InSc2N3 (#12)
functional: GGA-PBEsol
energy of formation: -1.3 eV per atom

Sn3GeSi4C8 (#160)
functional: PET-OMat-S (machine-learned potential)
energy of formation: 0.3 eV per atom

AlIn2Sb2As (#156)
functional: GGA-PBEsol
energy of formation: -0.1 eV per atom

W2As2IBr (#6)
functional: rev-vdW-DF2
energy of formation: 0.1 eV per atom

ScSbSe2Te (#160), 2D form, 1 layer
functional: SevenNet-l3i5+D3(BJ) (machine-learned potential)
energy of formation: -0.7 eV per atom

GaInTe2 (#23)
functional: LDA
remark: doubtful: it includes the strain energy of another functional's geometry
energy of formation: -0.2 eV per atom

rock-salt KH
functional: GGA-PBEsol
energy of formation: -0.2 eV per atom
experimental value: formation enthalpy = -57.74 kJ/mol (powder, 298.15 K, National Bureau of Standards evaluation of thermochemical measurements)

Zr2SrBaO6 (#225)
functional: RPBE
remark: doubtful: it includes the strain energy of another functional's geometry
energy of formation: -3.1 eV per atom

AlGaIn2Se6 (#146)
functional: PET-OMAD-S (machine-learned potential)
energy of formation: -0.5 eV per atom

GaInSc4Y2N8 (#42)
functional: GGA-PBE
remark: doubtful: it includes the strain energy of another functional's geometry
energy of formation: -1.3 eV per atom

SnGeNBr, 2D form
functional: SCAN
remark: doubtful: it includes the strain energy of another functional's geometry
energy of formation: -0.1 eV per atom

SnInPt (#59)
functional: MACE-MPA-0 (machine-learned potential)
energy of formation: -0.5 eV per atom

Zr2N2ClBr (#160)
functional: PBE+D3(BJ)
energy of formation: -1.9 eV per atom

L12 Al3Hf
functional: GGA-PBE
remark: doubtful: it includes the strain energy of another functional's geometry
energy of formation: -0.4 eV per atom
experimental value: Al3Hf (I4/mmm): formation enthalpy = -148 kJ/mol (powder, 300 K, high-temperature direct drop calorimetry)

InScN2 (#12)
functional: GGA-PBEsol
energy of formation: -0.9 eV per atom

GaBP2 (#156)
functional: SCAN
remark: doubtful: it includes the strain energy of another functional's geometry
energy of formation: -0.2 eV per atom

Sn2Ge2S4TeSe3, sheet
functional: GGA-PBE
energy of formation: -0.2 eV per atom

K2GeF6 (#164)
functional: PET-MAD-S 1.6 (machine-learned potential)
energy of formation: -3.0 eV per atom
experimental value: formation enthalpy = -2603 kJ/mol, or -2.998 eV/atom (298 K)

NbTaAl2O8 (#8)
functional: RPBE
remark: doubtful: it includes the strain energy of another functional's geometry
energy of formation: -2.7 eV per atom

InSc5N6 (#12)
functional: vdW-DF-cx
energy of formation: -2.0 eV per atom

Ag3Cu2Mg3 (#21)
functional: GGA-PBEsol
energy of formation: -0.1 eV per atom

Bi2Te3 (#166)
functional: r2SCAN+D3(BJ)
remark: doubtful: it includes the strain energy of another functional's geometry
energy of formation: -0.3 eV per atom
experimental value: formation enthalpy = -77.4 kJ/mol (298 K)

GaInO3 (R-3)
functional: GGA-PBE
energy of formation: -1.6 eV per atom

Sb2S3 (#166), 2D form, 1 layer
functional: r2SCAN+D4
remark: doubtful: it includes the strain energy of another functional's geometry
energy of formation: -0.3 eV per atom

AgCuAu2Sn2 (Cmcm)
functional: LDA
remark: doubtful: it includes the strain energy of another functional's geometry
energy of formation: -0.1 eV per atom

NbTaO5 (#2)
functional: GGA-PBE
remark: doubtful: it includes the strain energy of another functional's geometry
energy of formation: -2.8 eV per atom

Ga3AlAu2 (#224)
functional: MACE-MPA-0 (machine-learned potential)
energy of formation: -0.3 eV per atom

Pb2SSe (#166)
functional: PBE+rVV10L
remark: doubtful: it includes the strain energy of another functional's geometry
energy of formation: -0.6 eV per atom

Sn4S7Se (Cm), sheet, 1 layer
functional: MACE-MPA-0+D3(BJ) (machine-learned potential)
energy of formation: -0.4 eV per atom

Ti2N2O (#36)
functional: AM05
energy of formation: -2.0 eV per atom

Bi6Sb2AsPO8Cl2 (#1)
functional: GGA-PBE
energy of formation: -0.9 eV per atom

Eu4ClF7 (#215)
functional: GGA-PBEsol
energy of formation: -3.5 eV per atom